Calculated properties

CaRh6SiSb3 (P-6m2, No. 187) | DFT-r2SCAN | incompressibility: 170 GPa
intermetallic Sr3LaMg4 (P4/mmm, No. 123) | DFT-r2SCAN | mean Bader basin volume V_Bader of Sr: 25.5 Å3 | mean Bader basin volume V_Bader of La: 34.8 Å3 | mean Bader basin volume V_Bader of Mg: 43.3 Å3
Y3GeTe2 (C2/m, No. 12) | r2SCAN+rVV10 | electric field gradient V_zz at Ge: 0.35 ×10²¹ V/m² | EFG asymmetry parameter η at the Ge site: 0.16 | modulus of the germanium nuclear quadrupole coupling e²Qq/h: 1.64 MHz | highest-frequency Ge NQR line: 0.272 MHz
CaAgF5 (P-1) | DFT-r2SCAN | formation energy relative to the convex hull: 77 meV per atom | cohesive energy E_c: 3.77 eV atom⁻¹ | D_calc: 3.56 g/cm³
Sr5As2P6 (C2/m, No. 12) | r2SCAN+rVV10 | incompressibility: 50 GPa
CuCr(NH3)4O4 (C2/c) | DFT-HSE06 | calculated band gap: 3.37 eV
intermetallic CaScZrIr2 (I-4m2, No. 119) | DFT-r2SCAN | shortest Ir–Ir distance: 2.56 Å | first-neighbor distance r(Sc–Ir): 2.69 Å | first-neighbor distance r(Zr–Ir): 2.69 Å | first-neighbor distance r(Ca–Ir): 3.37 Å
CsZnTiOF5 (Imma, No. 74) | DFT-r2SCAN | average Cs Bader charge: 0.95 e | average Zn Bader charge: 1.54 e | average Ti Bader charge: 2.46 e | average O Bader charge: -1.14 e | average F Bader charge: -0.76 e
intermetallic MnCo3 (I4/mmm, No. 139) | DFT-r2SCAN | magnetization: 2.26 T | spin polarization of the density of states at the Fermi level: -52 % [observed: Co0.75Mn0.25 (alloy, Fm-3m): saturation moment per atom 0.5 μB (magnetisation)]
Sr2MgPd4Si3 (strontium magnesium palladium silicide) (P-4m2, No. 115) | DFT-r2SCAN | imaginary part of the dielectric constant due to interband transitions at 3 eV: 6.3 | imaginary part of the dielectric constant due to interband transitions at 5 eV: 5.0
C10H15Cl2CrO (P-1) | r2SCAN+rVV10 | site-resolved magnetic moment (Cr): 0.79 Bohr magnetons | site-resolved magnetic moment (O): -0.13 Bohr magnetons
TbRu2P2 (terbium ruthenium phosphide) (I4/mmm, No. 139) | DFT-r2SCAN (remark: metallic, and in good metals electrons carry most of the heat) | ratio of bulk to shear moduli (K/G): 1.60 | longitudinal acoustic velocity: 5.93 km/s | transverse speed of sound: 3.46 km/s | v_m: 3.84 km/s | θ_Debye: 458 K | κ_min: 1.1 W/mK
K3Sc2USe6 (potassium scandium uranium selenide) (C2/m, No. 12) | r2SCAN+rVV10 shifted to the HSE06 gap | static refractive index n(0): 2.59 | high-frequency dielectric constant: 6.70 | 589 nm refractive index: 2.12 | zero-frequency electronic birefringence Δn(0): 0.488 | birefringence value (Δn) at λ = 589 nm: 0.326 | photon energy hν at the 1 per micron onset of direct absorption: 1.15 eV
Y2PtSi (yttrium platinum silicide) (P2_1/m, No. 11) | DFT-r2SCAN | worst-axis resistivity scaling figure of merit ρ_0 × λ: 139 ×10⁻¹⁶ Ω m²
intermetallic Fe2MnGa (I4/mmm, No. 139) | DFT-r2SCAN | unscreened intraband plasma energy: 2.52 eV | minimum unscreened plasma energy over polarizations: 1.99 eV | first (lowest) plasmon energy: 17.84 eV | solar absorptance α_s (opaque): 42 % | luminous transmittance T_lum for a 10 nm thin film: 19 % | spectral width of the hyperbolic regime: 0.00 eV
intermetallic Sr3YZn4 (P4/mmm, No. 123) | DFT-r2SCAN | imaginary part of the dielectric constant due to interband transitions at 0.5 eV: 94 | imaginary part of the dielectric constant due to interband transitions at 0.75 eV: 54 | imaginary part of the dielectric constant due to interband transitions at 1 eV: 22 | imaginary part of the dielectric constant due to interband transitions at 1.25 eV: 16 | imaginary part of the dielectric constant due to interband transitions at 1.5 eV: 13 | imaginary part of the dielectric constant due to interband transitions at 2 eV: 11
V6MnSi (vanadium manganese silicide) (Pm-3, No. 200) | DFT-r2SCAN (remark: metallic, and in good metals electrons carry most of the heat) | ratio of bulk to shear moduli (K/G): 1.63 | longitudinal acoustic velocity: 7.06 km/s | transverse speed of sound: 4.10 km/s | v_m: 4.55 km/s | θ_Debye: 579 K | κ_min: 1.5 W/mK
Ba2Au4ZnGe3 (barium gold zinc germanide) (P-4m2, No. 115) | DFT-r2SCAN (remark: metallic, and in good metals electrons carry most of the heat) | ratio of bulk to shear moduli (K/G): 2.60 | longitudinal acoustic velocity: 3.34 km/s | transverse speed of sound: 1.69 km/s | v_m: 1.89 km/s | θ_Debye: 199 K | κ_min: 0.47 W/mK
C5H18N2O21Se6V3 (P1, No. 1) | r2SCAN+U+rVV10 | number of 2p electrons per carbon atom in filled states: 2.9 | centroid of the occupied C 2p PDOS (E_VBM = 0): -5.97 eV | number of 2p electrons per oxygen atom in filled states: 4.7 | centroid of the occupied O 2p PDOS (E_VBM = 0): -3.97 eV | number of 4p electrons per selenium atom in filled states: 2.0 | centroid of the occupied Se 4p PDOS (E_VBM = 0): -6.10 eV
Ca2VPt3Si4 (calcium vanadium platinum silicide) (P-4m2, No. 115) | DFT-r2SCAN | total DOS at the Fermi energy calculated with SOC: 0.47 per eV per atom | cohesive energy including spin-orbit coupling: 5.17 eV atom⁻¹
RbNaTl2Cl8 (rubidium sodium thallium chloride) (I-4, No. 82) | r2SCAN+rVV10 | modulus of the sodium nuclear quadrupole coupling e²Qq/h: 0.440 MHz | highest-frequency Na NQR line: 0.220 MHz
Na2Li2OsO6 (P-31m) | DFT-r2SCAN | density-of-states mass of conduction electrons: 2.2 m_0 | N_c at room temperature: 8.2e+19 cm⁻³ | gap to the next-higher conduction band: 0.35 eV | effective mass of holes: 4.8 m_0 | m*_DOS,h: 12 m_0 | valence-band effective DOS at room temperature: 1.1e+21 cm⁻³
intermetallic SrZn2GaAl (I4mm, No. 107) | DFT-r2SCAN | unscreened intraband plasma energy: 6.03 eV | minimum unscreened plasma energy over polarizations: 5.75 eV | first (lowest) plasmon energy: 12.22 eV | solar absorptance α_s (opaque): 38 % | luminous transmittance T_lum for a 10 nm thin film: 22 % | spectral width of the hyperbolic regime: 0.00 eV
Nb3CoAl2C (niobium cobalt aluminum carbide) (Fd-3m, No. 227) | DFT-r2SCAN | net spin moment: 0.03 μB per atom
trimagnesium diphosphide (P-3m1, No. 164) | DFT-r2SCAN | energy offset between the first and second valence bands: 0.42 eV
CrSnSe3 (chromium tin selenide) (R-3, No. 148) | DFT-r2SCAN | G: 26.7 GPa | Young's modulus (Y): 70.2 GPa | Poisson's ratio ν: 0.32 | D_calc: 5.70 g/cm³ | bulk modulus B: 63.4 GPa | Ranganathan–Ostoja-Starzewski anisotropy index: 0.07
intermetallic YAu2ZnGa (I-4m2, No. 119) | DFT-r2SCAN | R(450 nm): 49 % | R(550 nm): 54 % | R(633 nm): 66 % | R(650 nm): 66 %
Hf3TiSe8 (hafnium titanium selenide) (R-3m, No. 166) | r2SCAN+rVV10 shifted to the HSE06 gap | calculated blueshift of the absorption onset from the bandgap: 0.09 eV | photon energy hν at the 10 per micron onset of direct absorption: 1.79 eV | optical absorption coefficient for vertical transitions at a wavelength of 589 nm: 21 per μm | ideal solar cell efficiency η (thickness L = 0.5 μm, direct absorption): 21.0 %
K4Cd2SnGe (Amm2) | r2SCAN shifted to the HSE06 gap | calculated blueshift of the absorption onset from the bandgap: 0.33 eV | photon energy hν at the 10 per micron onset of direct absorption: 1.60 eV | optical absorption coefficient for vertical transitions at a wavelength of 589 nm: 49 per μm | ideal solar cell efficiency η (thickness L = 0.5 μm, direct absorption): 5.5 %
intermetallic Y6Fe2Pd (Immm, No. 71) | DFT-r2SCAN | number of 4d electrons per yttrium atom in filled states: 2.1 | mean energy of the filled yttrium 4d states measured from the Fermi level: -1.41 eV | number of 3d electrons per iron atom in filled states: 6.8 | mean energy of the filled iron 3d states measured from the Fermi level: -2.22 eV | number of 4d electrons per palladium atom in filled states: 9.3 | mean energy of the filled palladium 4d states measured from the Fermi level: -3.20 eV
Ba3P4 (barium phosphide) (Fdd2, No. 43) | r2SCAN+rVV10 | electron effective mass m*: 0.81 m_0
Ba3S4I2 (C2/c, No. 15) | r2SCAN+rVV10 | number of 5p electrons per barium atom in filled states: 6.0 | centroid of the occupied Ba 5p PDOS (E_VBM = 0): -12.37 eV | number of 3p electrons per sulfur atom in filled states: 4.8 | centroid of the occupied S 3p PDOS (E_VBM = 0): -2.36 eV | number of 5p electrons per iodine atom in filled states: 5.7 | centroid of the occupied I 5p PDOS (E_VBM = 0): -2.09 eV